DFT results

Compound & Space group & Case & Theory & Calculated direct gap Eg,dir [eV] & observed \\
\hline
CuPt-ordered In0.5Ga0.5P & - & - & GW (G0W0@PBE) & 1.209 & band gap = 1.85 eV (CuPt-ordered, 298 K, ordered alloy, smallest gap observed) \\
PbSe & Cmcm & - & HSEsol & 1.333 & PbSe (rocksalt, Fm-3m): smallest direct gap = 0.29 eV (300 K, direct) \\
KLiNb2O6 & R32 & - & DFT-PBEsol & 1.754 & - \\
Sc2AlN3 & I4/mmm & +3% axial strain in the [110] direction & r²SCAN0 & 2.544 & - \\
AlN (aluminium nitride) & F-43m & ε = +2% along [001], all other strain components zero & PBE0+D4 & 5.843 & AlN (F-43m): smallest direct gap = 5.93 eV (film, spectroscopic ellipsometry) \\
La2O3 (lanthanum(III) oxide) & P6/mmm & initial space group P-62m & HSE06@PBE & 3.532 & La2O3 (C-form, Ia-3): optical gap = 5.6 eV (film, onset of strong absorption, UV absorption edge) \\
CuGaO2 (copper(I) gallium oxide) & P6_3/mmc & lattice fixed to that of CuAlO2 & DFT (r2SCAN) & 2.432 & unstrained CuGaO2 (Pna21): band gap = 1.47 eV (powder, diffuse reflectance absorption edge) \\
BN (boron nitride) & P-6m2 & ε = +1% along [11-20], all other strain components zero & GW (G0W0@PBE) & 5.849 & BN (hexagonal (layered), P63/mmc): smallest direct gap = 6.42 eV (film, 300 K, photocurrent excitation spectroscopy) \\